Compound; Symmetry; Case; Method; Remark; Highest Γ-point phonon frequency [cm-1]; lab value
GaAlCu2O4; P-3m1, trigonal; -; LDA; without LO-TO splitting; 799; -
MoSe2; -; sheet, +0.5% biaxial strain in its plane; RPBE; without LO-TO splitting; 328; -
CoTi; Pm-3m; on the lattice of CoAl; PBEsol; without LO-TO splitting; 284; -
alpha-Sn; Fd-3m; +1.5% biaxial strain in the (001) plane, other dimensions held; r2SCAN; without LO-TO splitting; 181; Sn (alpha (diamond cubic), Fd-3m): highest zone-centre phonon 196.7 cm⁻¹ (film, 300 K, Raman mapping)
wurtzite CdTe; P63mc; -; PET-OMAD-S (machine-learned potential); without LO-TO splitting; 144; CdTe (F-43m): highest zone-centre phonon 141 cm⁻¹ (Raman scattering)
BaSnZr2O6; Pmm2; -; r2SCAN; without LO-TO splitting; 697; -
Al3GaN4; P-4m2, tetragonal; at 5 GPa; PBEsol; without LO-TO splitting; 833; -
TiMoCo4; F-43m; -; PET-OMat-S (machine-learned potential); without LO-TO splitting; 377; -
scrutinyite (lead dioxide); -; (100)-plane biaxial strain: +1%; PET-OMAD-S+D3(BJ) (machine-learned potential); without LO-TO splitting; 597; unstrained PbO2 (P42/mnm): highest zone-centre phonon 653 cm⁻¹ (Raman)
In2CaSiGe; I4mm, tetragonal; -; SevenNet-0 (machine-learned potential); without LO-TO splitting; 267; -
CuGaO2; P3m1; -; LDA; without LO-TO splitting; 600; CuGaO2 (rhombohedral delafossite, R-3m): highest zone-centre phonon 729 cm⁻¹ (Raman spectroscopy)
Ga4TeSeS2; P3m1, trigonal; -; SevenNet-l3i5+D3(BJ) (machine-learned potential); without LO-TO splitting; 291; -
antimony(III) telluride; -; 2D slab, -3% in-plane biaxial strain; MACE-MPA-0+D3(BJ) (machine-learned potential); without LO-TO splitting; 187; -
ScPb2TaO6; Amm2; +2.4% biaxial strain in the (010) plane; PBEsol; without LO-TO splitting; 690; unstrained ScPb2TaO6 (Fm-3m): highest zone-centre phonon 830 cm⁻¹ (Raman scattering)
boron nitride; P-6m2, hexagonal; -; LDA; without LO-TO splitting; 1393; BN (hexagonal, AA' stacking, P63/mmc): highest zone-centre phonon 1366 cm⁻¹ (Raman spectroscopy)
GeSn9; R3m, rhombohedral; -; GFN1-xTB (tight binding); without LO-TO splitting; 226; -
scandium nitride; Fm-3m, cubic; using the TiN cell parameters; MACE-MPA-0 (machine-learned potential); without LO-TO splitting; 450; ScN (Fm-3m): highest zone-centre phonon 340.7 cm⁻¹ (film, spectroscopic ellipsometry)
MoTa2Si6; I4/mmm, tetragonal; -; MACE-MPA-0 (machine-learned potential); without LO-TO splitting; 378; -
tungsten dioxide; Fm-3m, cubic; at 6 GPa; PBEsol; without LO-TO splitting; 569; -
tantalum diselenide; -; 2D slab; PBE; without LO-TO splitting; 254; -
NbMo; Cmmm; -; r2SCAN; without LO-TO splitting; 246; -
zinc-blende aluminum antimonide; -; (001)-plane biaxial strain: +1.5%; LDA; without LO-TO splitting; 312; unstrained AlSb (F-43m): highest zone-centre phonon 319 cm⁻¹ (infrared reststrahlen reflectivity)
AlGaP2; P3m1, trigonal; -; PBE; without LO-TO splitting; 435; -
NbScH2; Pmmm, orthorhombic; +0.8% axial strain in the [100] direction; PBEsol; without LO-TO splitting; 1444; -